Computed values

Formula; Space group; Functional; R2SCAN gap without the coupling [eV]; expt.
monoclinic Cd3K2O4; C2/c; DFT (r2SCAN); 1.24; -
monoclinic Mo3ThRb2O12; C2/c; DFT (r2SCAN); 4.00; -
orthorhombic ordered MgTe0.75S0.25; Pmm2; DFT (r2SCAN); 2.39; -
α-PtO2; P-3m1; DFT (r2SCAN); 1.68; PtO2 (P-3m1): band gap 1.3 eV (film, optical)
SrWON2; P1; DFT (r2SCAN); 0.87; -
rhombohedral SnIn2BaBr6; R3; DFT (r2SCAN); 2.58; -
monoclinic BaCe(PO4)2 (barium cerium(IV) phosphate); C2/c; DFT (r2SCAN); 1.74; -
Na3ReO5; P3121; DFT (r2SCAN); 2.92; -